Ba2NiMnClF7 (P21/m): calculated and measured properties

Volume. In the lab it is 16.18 Å³/atom (diffraction). Calculations give 16.07 Å³/atom with r²SCAN+U.